Calculated properties

a-Sr₀.₈Ga₀.₂O₁.₁–4H-SiC interface / r²SCAN with hybrid band edges (remark: a learned potential made the glass; this method failed a lab check: barrier for electrons) / conduction band offset (Sr₀.₈Ga₀.₂O₁.₁ relative to 4H-SiC): -0.054 eV
RhAuSb4 [P21/c], 197Au Mössbauer spectrum / r²SCAN / QS(Au): -0.36 mm/s / gold electric field gradient (Vzz): -3.16 ×10²¹ V/m² / ηQ(Au): 0.61
a-SiO₂ covered by Ta₃Fe / r²SCAN (remark: a learned potential made the glass) / unrelaxed W_sep: 2.396 J/m²
AgBi₂SbS₆ [R3, rhombohedral] / r²SCAN+rVV10 / intrinsic coercive field Ec (upper bound): 44.7 MV/cm
Mg₃IrAl₃Ge₂ [P6̄2m, hexagonal] / r²SCAN / iridium electric field gradient (Vzz): 9.36 ×10²¹ V/m² / ηQ(Ir): 0.00
Sr₃Ti₂O₅F₄ [I4/mmm, tetragonal] / r²SCAN + SOC / electrical conductivity per relaxation time σ/τ of the undoped material at 900 K: 3.6e-05 ×10¹⁸ per Ω m s
Ti4CoSn [P4/mcc] / r²SCAN / paramagnetic Curie temperature θp: 11 K
FePd₅Se [P4/mmm, tetragonal] / r²SCAN + SOC / orbital moment of Fe for c-axis magnetisation: 0.069 Bohr magnetons / orbital moment per Fe atom (M ∥ a): 0.064 Bohr magnetons
inverse spinel nickel ferrite [Imma, orthorhombic] / AM05 / V/N: 9.9 Å³/atom
RbRuOsO₆ [Imma, orthorhombic], 189Os Mössbauer spectrum / r²SCAN / e²qQ for Os: 10.31 mm/s / osmium electric field gradient (Vzz): 14.5 ×10²¹ V/m² / ηQ(Os): 1
RuSi (ruthenium monosilicide) [C2/m, monoclinic] / r²SCAN / minimum unscreened plasma energy over polarizations: 4.14 eV / lowest plasmon excitation energy: 23.69 eV / hyperbolic bandwidth: 0.00 eV
TiMo₂Se₄S₂ [P3m1, trigonal] / HSE06 + SOC / relaxation-time-normalized electrical conductivity of the undoped crystal parallel to the c axis at 300 K: 0.40 ×10¹⁸ per Ω m s / relaxation-time-normalized electrical conductivity of the undoped crystal parallel to the c axis at 600 K: 0.49 ×10¹⁸ per Ω m s / relaxation-time-normalized electrical conductivity of the undoped crystal parallel to the c axis at 900 K: 0.60 ×10¹⁸ per Ω m s
YPd₃Au₂ [Cmmm, orthorhombic] / r²SCAN / gold electric field gradient (Vzz): -12.4 ×10²¹ V/m² / ηQ(Au): 0.27 / modulus of the gold nuclear quadrupole coupling e²Qq/h: 165 MHz / highest Au NQR frequency: 83.3 MHz
Nb₂CoAu [P4/mmm, tetragonal] / r²SCAN / gold electric field gradient (Vzz): -23.0 ×10²¹ V/m² / ηQ(Au): 0.00 / modulus of the gold nuclear quadrupole coupling e²Qq/h: 305 MHz / highest Au NQR frequency: 152 MHz
tetragonal lanthanum vanadate, Mo-on-vanadium substitution, in the growth that favours it most / r²SCAN with HSE06 band edges (remark: further charges may be stable) / formation energy (EF = Eg/2): -1.18 eV
WNi₆Rh [I4/mmm, tetragonal] / r²SCAN + SOC / magnetocrystalline anisotropy constant: -0.42 MJ/m³ / MAE: -0.12 meV per magnetic atom
Y6WO12 [R-3], W on Y's site, in the growth that favours it most / r²SCAN with HSE06 band edges / formation energy (EF = Eg/2): -1.57 eV
PbSnTe₂ [R3m, rhombohedral], Pb interstitial, in the growth that favours it most / r²SCAN+rVV10 with HSE06 band edges (remark: further charges may be stable) / formation energy at the VBM for charge state +2: 1.14 eV / formation energy at the VBM for charge state 0: 0.92 eV
KTl2IrBr8 [P2/m] / r²SCAN+rVV10 / iridium electric field gradient (Vzz): 8.37 ×10²¹ V/m² / ηQ(Ir): 0.10 / modulus of the iridium nuclear quadrupole coupling e²Qq/h: 165 MHz / highest Ir NQR frequency: 82.8 MHz
FrMn(O2)Cl3 [Pcca] / r²SCAN+U+rVV10 / formation energy from the elements: -1.30 eV/atom
K8I3Cl4 [C2/m] / r²SCAN+rVV10 / n(K 3p) per atom summed over filled states: 5.9 / K 3p-band center vs. VBM (occupied states): -15.98 eV / n(I 5p) per atom summed over filled states: 5.7 / I 5p-band center vs. VBM (occupied states): -4.57 eV / n(Cl 3p) per atom summed over filled states: 5.8 / Cl 3p-band center vs. VBM (occupied states): -5.16 eV
Ge₂SiAs₃ [C2/m, monoclinic], O-on-As substitution, site 4i at 0.34 0 0.33 / HSE06 / ε(+1/0) − Ev: 0.28 eV / Ec − ε(+1/0): 0.83 eV / ε(0/−1) − Ev: 0.52 eV / Ec − ε(0/−1): 0.58 eV
IrGa2 [Cmcm], holes / HSE06 + SOC / max. power factor/τ (T = 600 K): 0.38 ×10¹⁰ W/(m K² s) / max. power factor/τ (T = 900 K): 0.96 ×10¹⁰ W/(m K² s)
Ag₂NiCoF₇ [Imma, orthorhombic] / HSE06 / theoretical E_gap: 1.93 eV
CuInO(PO₄) [Pnma, orthorhombic], at 300 K / r²SCAN / lattice thermal conductivity κl in the c direction: 4.0 W/(m K)
Cs₃Na₂LaF₉ [P3̄m1, trigonal] / r²SCAN / TC: 63 K / spin-wave exchange stiffness D: 153 meV Å² / exchange stiffness coefficient: 0.21 pJ/m
KSb [P2₁/c, monoclinic] / revTPSS / formation energy from the elements: -0.47 eV/atom; vs experiment: formation enthalpy = -83 kJ/mol, or -0.43 eV/atom (298 K, thermochemical tables)
non-crystalline arsenic-antimony-selenium (17 at.% As, 23 at.% Sb and 60 at.% Se) / HSE06 (remark: a learned potential made the glass; the network and its density may be an artifact of the potential) / theoretical Eg (without band tails): 2.004 eV
bilayer with Bi₂Te₂S on top of PtO₂ / HSE06 with a spin-orbit shift / theoretical band gap Eg of PtO₂: 3.463 eV / theoretical band gap Eg of Bi₂Te₂S: 0.576 eV
YIrGaAl₄ [P4/mmm, tetragonal], 193Ir Mössbauer spectrum / r²SCAN / QS(Ir): 1.12 mm/s / iridium electric field gradient (Vzz): 7.25 ×10²¹ V/m² / ηQ(Ir): 0.00
CrMn₂Fe [P4/mmm, tetragonal] / r²SCAN + SOC / magnetocrystalline anisotropy constant: -0.36 MJ/m³ / MAE: -0.028 meV per magnetic atom
TaNbMoFe [F4̄3m, cubic] / r²SCAN + SOC / magnetocrystalline anisotropy constant: 0.0027 MJ/m³ / MAE: 0.0010 meV per magnetic atom